How well do first-principles methods describe tetragonal LiErO2?

### Lattice constant c
| source | value | notes |
|---|---|---|
| DFT-PBE | 10.57 Å | calculated |
| expt. | 10.2 Å | tetragonal, α-LiFeO2 type, X-ray diffraction |

### Lattice constant a
| source | value | notes |
|---|---|---|
| DFT-PBE | 4.408 Å | calculated |
| expt. | 4.42 Å | tetragonal, α-LiFeO2 type, X-ray diffraction |
| expt. | 4.429 Å | diffraction |

### Volume
| source | value | notes |
|---|---|---|
| SevenNet-l3i5+D3(BJ) (machine-learned potential) | 12.2 Å³/atom | calculated |
| DFT-r2SCAN | 12.25 Å³/atom | calculated |
| DFT-HSE06 | 12.32 Å³/atom | calculated |
| DFT-PBE | 12.61 Å³/atom | calculated |
| expt. | 12.53 Å³/atom | diffraction |